{"formula": "Al5Ir4Ta", "sg": "P4/mmm", "xc": "DFT (LDA)", "remark": "doubtful: it includes the strain energy of another functional's geometry", "formation energy from the elements [eV/atom]": -0.86}
{"formula": "Sc4Gd", "sg": "I4/mmm", "xc": "DFT-HSE06", "remark": "doubtful", "formation energy from the elements [eV/atom]": 0.07}
{"formula": "Ag2Pt3Ba", "sg": "P6/mmm", "xc": "DFT-PBEsol", "formation energy from the elements [eV/atom]": -0.38}
{"formula": "Heusler InPd2Y", "xc": "DFT (LDA)", "formation energy from the elements [eV/atom]": -0.88}
{"formula": "Zn2BaO3", "sg": "Immm", "xc": "DFT-HSE06", "formation energy from the elements [eV/atom]": -1.91}
{"formula": "MgCa3Te4", "sg": "Pm-3m", "xc": "DFT-PBEsol", "formation energy from the elements [eV/atom]": -1.41}
{"formula": "Ni3Sb", "sg": "I4/mmm", "xc": "PET-OMat-S (machine-learned potential)", "formation energy from the elements [eV/atom]": -0.12, "lab value": "Ni3Sb (δ, Pmmn): formation enthalpy -75.3 kJ/mol"}
{"formula": "TiNiCuAl", "sg": "F-43m", "xc": "MACE-MPA-0 (machine-learned potential)", "formation energy from the elements [eV/atom]": -0.47}
{"formula": "Sn2HfS6", "sg": "R-3", "xc": "DFT-r2SCAN", "remark": "doubtful: it includes the strain energy of another functional's geometry", "formation energy from the elements [eV/atom]": -0.90}
{"formula": "Co5Ag2", "sg": "I4/mmm", "xc": "DFT-r2SCAN", "remark": "doubtful: it relaxed to a cell whose proportions differ from the given one's by over 8%", "formation energy from the elements [eV/atom]": 0.12}
{"formula": "In2SnAu", "sg": "Pm", "xc": "DFT-HSE06", "remark": "doubtful: it relaxed to a cell whose proportions differ from the given one's by over 8%", "formation energy from the elements [eV/atom]": -0.07}
{"formula": "Al5Ir4Rh", "sg": "P4/mmm", "xc": "LAK", "formation energy from the elements [eV/atom]": -1.10}
{"formula": "Ta3ZrC4", "sg": "Pm-3m", "xc": "DFT-PBEsol", "formation energy from the elements [eV/atom]": -0.75}
{"formula": "Cd2KCsCl4Br2", "sg": "I4/mmm", "xc": "DFT-HSE06", "formation energy from the elements [eV/atom]": -1.50}
{"formula": "W3Ti2N5", "sg": "P-6m2", "xc": "PET-MAD-S 1.6 (machine-learned potential)", "formation energy from the elements [eV/atom]": -0.99}
{"formula": "SnGaAg2Sr", "sg": "Imm2", "xc": "r2SCAN-L", "formation energy from the elements [eV/atom]": -0.32}
{"formula": "NiRuSr", "sg": "Imma", "xc": "DFT-r2SCAN", "formation energy from the elements [eV/atom]": 0.19}
{"formula": "HgLaSi", "sg": "I41md", "xc": "DFT-HSE06", "formation energy from the elements [eV/atom]": -0.63}
{"formula": "Mg2GeO4", "sg": "Imma", "xc": "DFT-PBEsol", "formation energy from the elements [eV/atom]": -2.40}
{"formula": "V2B", "sg": "I4/mcm", "xc": "optB88-vdW", "formation energy from the elements [eV/atom]": -0.53}
{"formula": "MgLaNi2Sb2", "sg": "P-3m1", "xc": "DFT-r2SCAN", "formation energy from the elements [eV/atom]": -0.69}
{"formula": "Mg2Cd2SSe3", "sg": "P3m1", "xc": "rMS-RPBEl", "formation energy from the elements [eV/atom]": -0.92}
{"formula": "ZrSe2I2", "sg": "C2/m", "xc": "GAM", "remark": "doubtful: it includes the strain energy of another functional's geometry", "formation energy from the elements [eV/atom]": -0.72}
{"formula": "AlZnCa", "sg": "C2/m", "xc": "DFT-PBEsol", "formation energy from the elements [eV/atom]": -0.30}
{"formula": "Nb2Te", "sg": "P4/nmm", "xc": "r2SCAN+D3(BJ)", "formation energy from the elements [eV/atom]": -0.34}
{"formula": "Sn3Si7", "sg": "Imm2", "xc": "DFT-r2SCAN", "formation energy from the elements [eV/atom]": 0.14}
{"formula": "BePb2S3", "sg": "Immm", "xc": "PET-OMat-S (machine-learned potential)", "formation energy from the elements [eV/atom]": -0.38}
{"formula": "CsRbK2Cd4As4", "sg": "C2/m", "xc": "DFT-PBEsol", "formation energy from the elements [eV/atom]": -0.38}
{"formula": "famatinite (Cu3SbS4)", "xc": "SCAN+rVV10", "remark": "doubtful: it includes the strain energy of another functional's geometry", "formation energy from the elements [eV/atom]": -0.33, "lab value": "formation enthalpy -248 kJ/mol (powder, 298 K, EMF)"}
{"formula": "HfSiO4", "sg": "P63mc", "xc": "DFT-PBEsol", "formation energy from the elements [eV/atom]": -3.05, "lab value": "HfSiO4 (hafnon (zircon structure), I41/amd): formation enthalpy -3.5422 eV/atom (298 K, drop solution calorimetry)"}
{"formula": "Sr5Al", "sg": "R32", "xc": "MACE-MPA-0 (machine-learned potential)", "formation energy from the elements [eV/atom]": 0.13}
{"formula": "AlScYMg", "sg": "F-43m", "xc": "DFT-PBEsol", "formation energy from the elements [eV/atom]": -0.29}